Simulation summary

We ran rev-vdW-DF2 on AlAuPI [R3m] and found that its computed energy band gap is 0.00 eV.

In experiments on MgZnO2 (alloy, P63mc), the band gap is 4.5 eV (film). When MgZnO2 [P3m1] (+3% biaxial strain in the (0001) plane, other dimensions held) is calculated with vdW-DF-C09, the computed energy band gap is 1.69 eV.

Experiment gives Si0.5Ge0.5 (alloy, amorphous) an optical gap of 1.43 eV (film, hydrogenated a-Si,Ge:H, about 50 at.% Ge, magnetron sputtered, Tauc plot). We ran GFN1-xTB (tight binding) on ordered Si₀.₅Ge₀.₅ [P6₃mc] (-1.5% biaxial strain in the (11-20) plane) and found that its computed energy band gap is 0.00 eV.

Experiment gives unstrained AgCl (Fm-3m) a band gap of 3.0 eV. When rock-salt AgCl [Fm-3m] (-0.75% uniaxial strain along [110]) is calculated with HSE06@PBE, the computed energy band gap is 2.31 eV.

We ran PBE on Cd3Zn3C2S2 [Cmm2] and found that its computed energy band gap is 0.00 eV.

We ran PBEsol on BaPbTi2O6 [Pm] (-0.5% biaxial strain in the (001) plane) and found that its computed energy band gap is 1.82 eV.

We ran PBE+D3(BJ) on ordered Sn₀.₇₅Ge₀.₂₅S₀.₅Se₁.₅ [P3̄m1] (+1.6% biaxial strain in the (0001) plane) and found that its computed energy band gap is 0.00 eV.

We ran HSE06 on an ultrathin sheet of Ga₂SbPSe₆ and found that its computed energy band gap is 1.37 eV.

When YRbOSe [Pmm2] (on the lattice of RbYOS) is calculated with HSE06@PBE, the computed energy band gap is 1.80 eV.

We ran LDA on Si2GeSn [P-4m2] (remark: doubtful: the gap is so narrow that the bands may be crossed or inverted) and found that its computed energy band gap is 0.14 eV.

We ran LAK on Sn2SSe [R-3m] (remark: doubtful: the gap is so narrow that the bands may be crossed or inverted) and found that its computed energy band gap is 0.11 eV.

When AlB₃N₄ [Pmm2] (at 1 GPa) is calculated with PBE+D3(BJ), the computed energy band gap is 2.16 eV.

We ran HSE06@PBE on Bi₂AuAgK₄ [C2/m] and found that its computed energy band gap is 1.43 eV.

We ran HSE06@PBE on GeC3O8 [C2] and found that its computed energy band gap is 6.50 eV.

We ran PBEsol+SOC on ordered Sn₀.₅Ge₀.₅Se [R3̄m] (-1% biaxial strain in the (0001) plane) and found that its computed energy band gap is 0.00 eV.

When Zn₂La [Imma] (-0.8% biaxial strain in the (001) plane) is calculated with r²SCAN, the computed energy band gap is 0.00 eV.

We ran RPBE on PbH4 [Cmcm] and found that its computed energy band gap is 0.00 eV.

When nitratine (sodium nitrate) [R3̄c] (+0.75% biaxial strain in the (0001) plane) is calculated with PBE+D3(BJ), the computed energy band gap is 2.83 eV.

When ordered In₀.₂₅Ga₀.₂₅Al₀.₅Sb [P4̄m2] (+1% uniaxial strain along [110]) is calculated with PBE+D3(BJ), the computed energy band gap is 0.26 eV.

In experiments on unstrained InP (zinc blende, F-43m), the band gap is 1.34 eV (300 K). When zinc-blende indium phosphide [F4̄3m] (+2.4% biaxial strain in the (110) plane) is calculated with HSE06, the computed energy band gap is 0.71 eV.

We ran LDA on Ti2NbVSe8 [Pmmm] and found that its computed energy band gap is 0.00 eV.

When ordered GaP₀.₄As₀.₄Sb₀.₂ [I4̄m2] is calculated with LDA, the computed energy band gap is 0.48 eV.

We ran PBE0@PBE on PbSnSSe [R3m] (remark: doubtful: the gap is so narrow that the bands may be crossed or inverted) and found that its computed energy band gap is 0.04 eV.

When NbZrSr₂O₆ [P4/mmm] (on the lattice of Sr2ZrVO6) is calculated with optB86b-vdW+U, the computed energy band gap is 0.00 eV.

As measured, RbCl (Fm-3m) at ambient pressure has a band gap of 8.29 eV. When rock-salt rubidium chloride [Fm3̄m] (at 0.5 GPa) is calculated with MS2, the computed energy band gap is 5.70 eV.

We ran PBEsol on GaZnYO₄ [R3m] (-0.8% biaxial strain in the (10-10) plane) and found that its computed energy band gap is 2.34 eV.

We ran HSEsol on an ultrathin sheet of InSbSeTe₂ (+1% biaxial strain in its plane) and found that its computed energy band gap is 1.07 eV.

When Sn₃STe₂ [P3̄m1] (+2% uniaxial strain along [0001], other dimensions held) is calculated with mBJ, the computed energy band gap is 0.00 eV.

When BaAl2HfO6 [P4/mmm] is calculated with HSE06@PBE, the computed energy band gap is 3.81 eV.

We ran LAK on MnFeGe [P63/mmc] (+1% biaxial strain in the (0001) plane, other dimensions held) and found that its computed energy band gap is 0.00 eV.

We ran HSE06@PBE on ordered ZnS₀.₈₇₅Se₀.₁₂₅ [Pm] and found that its computed energy band gap is 2.86 eV.

We ran WC on Nb₂HfPb₃O₉ [Cmmm] (+2% biaxial strain in the (100) plane) and found that its computed energy band gap is 0.00 eV.